{"compound": "Nb2W3", "space_group": "I4/mmm", "method": "r²SCAN+rVV10, from the optical spectrum", "intraband plasma frequency [eV]": 7.22}
{"compound": "yttrium(II) oxide", "space_group": "R-3m", "method": "r2SCAN", "elastic shear modulus [GPa]": 52, "elastic modulus (E) [GPa]": 136}
{"compound": "Ti₂ON", "space_group": "P4/mmm", "method": "r2SCAN", "density [g/cc]": 5.46, "energy above the convex hull of competing phases [meV per atom]": 130, "cohesive energy (E_coh) [eV per atom]": 6.49, "DOS(EF) [per eV per atom]": 0.52}
{"compound": "NiAsO₃", "space_group": "P-31m", "method": "r²SCAN+U", "average linear thermal expansivity at T = 300 K from a full QHA calculation with r2SCAN+U [×10⁻⁶ K⁻¹]": 6.5, "percentage of the positive CTE contribution offset by negative-Grüneisen modes at 300 K (r2SCAN+U) [%]": 4, "E·⟨αL⟩² (⟨αL⟩ from r²SCAN+U at T = 300 K) [J/(m³ K²)]": 5.3}
{"compound": "orthorhombic ZnGeN2", "space_group": "Pna21", "method": "DD-RSH-CAM with spin-orbit coupling", "calculated electronic band gap [eV]": 3.7, "experimental value": "band gap 3.2 eV (powder, diffuse reflectance at room temperature)"}
{"compound": "Mn₅C₂", "space_group": "C2/c", "method": "r²SCAN+rVV10", "bulk modulus K [GPa]": 145}
{"compound": "Pt₂GaSb", "space_group": "P-6m2", "method": "r²SCAN+rVV10", "hyperbolic bandwidth [eV]": 0.00, "chroma C*": 1, "CIE 1976 lightness (L*)": 79, "a* (CIE 1976 L*a*b*)": 1, "CIELAB b*": 1, "smallest eigenvalue of the plasma frequency tensor [eV]": 5.52}
{"compound": "Ba3Sn2", "space_group": "P4/mbm", "method": "Meep, on r²SCAN+rVV10", "ER of the wire-grid polarizer (WGP) at 365 nm [dB]": 19.3, "wire-grid polarizer transmittance at 365 nm [%]": 64}
{"compound": "ditantalum pentoxide", "space_group": "Pmmn", "system": "gap: HSE06, wavelength: 589, thickness: 500", "method": "r²SCAN with independent particles and HSE06's gap, where absorption reaches 1 per μm", "remark": "by direct transitions alone, 0.95 eV above the indirect gap", "absorption onset (α = 1 μm⁻¹) [eV]": 4.84}
{"compound": "CuAg₈", "space_group": "I4/mmm", "method": "r²SCAN, at 300 K with vibrations", "V(300 K) from r2SCAN with phonon contributions [Å^3/atom]": 16.97}
{"compound": "InGaBi2", "space_group": "I-42d", "method": "r²SCAN+rVV10", "ΔEf [eV per atom]": 0.0}
{"compound": "Ag₂HgGeSe₄", "space_group": "I-42m", "method": "r²SCAN, harmonic", "lowest optical phonon frequency ω_opt(Γ) in r2SCAN (< 0 if imaginary) [1/cm]": 16, "max. phonon frequency at q = 0 (r2SCAN, without NAC) [1/cm]": 265, "r2SCAN frequency of the softest cell-doubling mode (imaginary shown as negative) [1/cm]": -8, "largest imaginary phonon frequency (r2SCAN, given as negative, 0 if none) [1/cm]": -8, "highest r2SCAN phonon frequency [1/cm]": 272}
{"compound": "Nb2RuB2", "space_group": "P4/mnc", "system": "compare: mixture", "method": "RPBE", "GGA-RPBE atomic volume [Å^3/atom]": 12.11, "RPBE formation energy [eV per atom]": -0.635}
{"compound": "MgSc₂Te₄", "space_group": "Fd-3m", "method": "r²SCAN+rVV10", "atomic volume [Å^3/atom]": 31}
{"compound": "SrIr₂In₂", "space_group": "I4/mmm", "method": "r²SCAN+rVV10", "density [g/cc]": 10.51, "energy above the convex hull of competing phases [meV per atom]": 12, "cohesive energy (E_coh) [eV per atom]": 4.88, "DOS(EF) [per eV per atom]": 0.39}
{"compound": "Y₃Mg₂Ru", "space_group": "P4/mmm", "method": "optB86b-vdW", "total magnetic moment per atom [μB/atom]": 0.0}
{"compound": "BaBS₃", "space_group": "P1", "method": "r²SCAN+rVV10", "bulk modulus K [GPa]": 31}
{"compound": "CeNi", "space_group": "Cmcm", "method": "r2SCAN", "total magnetic moment per atom [μB/atom]": 0.4}
{"compound": "TlFe₂Cl₆", "space_group": "C2/c", "system": "(010) facet", "method": "r2SCAN", "surface energy γ [J/m2]": 0.1}
{"compound": "ordered Mg₀.₁₂₅Zn₀.₈₇₅O", "space_group": "Cm", "method": "r2SCAN", "total magnetic moment per atom [μB/atom]": 0.0}
{"compound": "ZrTi2Ni", "space_group": "Cmcm", "method": "r2SCAN", "bulk modulus K [GPa]": 126}
{"compound": "MnRhGe", "space_group": "Pnma", "method": "r2SCAN", "atomic volume [Å^3/atom]": 15, "experimental value": "MnRhGe (Ima2): volume 14.71 Å³/atom (diffraction)"}
{"compound": "ferroelectric orthorhombic zirconium(IV) oxide", "method": "r²SCAN+rVV10", "elastic shear modulus [GPa]": 110, "elastic modulus (E) [GPa]": 280, "experimental value": "ZrO2 (baddeleyite, P21/c): shear modulus 97 GPa; ZrO2 (phase not stated): Young's modulus 210 GPa (ceramic, sintered)"}
{"compound": "KZn₄Sb₃O₁₂", "space_group": "R3", "method": "HSE06", "ΔEf [eV per atom]": -1.5}